Calculated properties

| formula | space group | system | method | remark | E_vac − E_CBM [eV] | measured |
|---|---|---|---|---|---|---|
| In2MoO6 | P42/mnm | (001) surface, 19.3 Å film | PBEsol0 | - | 2.80 | - |
| (11-20)-oriented wurtzite AlP surface | #186 | 7.7 Å film | DFT-LDA | - | 4.21 | - |
| α-Sn | Fd-3m | (110) surface, 11.6 Å film, hydrogen-capped | PW91 | - | 4.48 | - |
| (10-10)-oriented ZrCdN2 surface | #166 | 3.8 Å film | GGA-PBE | - | 4.21 | - |
| ZrSe2 | P21/c | (100) surface, 12.8 Å film | HSE | - | 5.00 | ZrSe2 (P-3m1): electron affinity = 5.02 eV ((001) face, photoemission threshold minus known band gap) |
| BiSbSe2Te | - | freestanding sheet | r²SCAN | - | 4.75 | - |
| (010)-oriented Al3GaIn2P3As3 surface | #8 | 12.1 Å film | WC | - | 3.97 | - |
| HfZr2Se6 | R-3 | sheet, 1 layer | GGA-PBE | - | 5.13 | - |
| (110)-oriented fcc LaH3 surface | - | 7.8 Å film | GGA-PBEsol | - | 1.86 | - |
| BN | F-43m | (110) surface, 6.4 Å film | GGA-PBEsol | - | 4.46 | BN (cubic, F-43m): electron affinity = -0.3 eV |
| zincite (ZnO) | - | (10-10) face, 5.6 Å film | DFT-LDA | - | 4.94 | electron affinity = 4.6 eV (single crystal, (10-10) face, sputtered and annealed, extrapolated to time zero after annealing, ARUPS) |
| SnSSe | #12 | freestanding sheet, 3 layers | HSE06@PBE | - | 5.12 | - |
| CsI | - | (001) film, about 12 Å thick | rSCAN | - | 1.29 | - |
| (110)-oriented SnPdTh surface | #216 | 14.2 Å film | rev-vdW-DF2 | - | 3.66 | - |
| GaP | - | slab model of the (110) surface, about 8 Å thick, with As for the outermost P | HSE | - | 3.78 | - |
| (11-20)-oriented ordered LiCl0.5I0.5 surface | #166 | 4.0 Å film | GGA-PBE | - | 2.08 | - |
| HgMgTe2 | R3m | (11-20) surface, 4.6 Å film | r²SCAN | - | 3.40 | - |
| CuPt-ordered InAlP2 | R3m | (11-20) surface, 10.1 Å film | DFT-LDA | - | 4.46 | - |
| Hg5Se4Te | I-4m2 | (100) surface, 8.8 Å film | GGA-PBEsol | - | 4.68 | - |
| (11-20)-oriented Cd3SSeTe surface | #156 | 6.5 Å film | GGA-PBEsol | - | 4.04 | - |
| (111)-oriented α-CaF2 surface | - | 9.4 Å film | HSE06@PBE | - | 1.10 | - |
| ordered MoS1.5Se0.5 | - | freestanding sheet | r²SCAN | doubtful | 4.29 | - |
| (110)-oriented chalcopyrite CdGeAs2 surface | - | 8.4 Å film | PBE+D3(BJ) | - | 4.36 | - |
| (11-20)-oriented SnPbSeTe surface | #160 | 6.6 Å film | r²SCAN | - | 3.99 | - |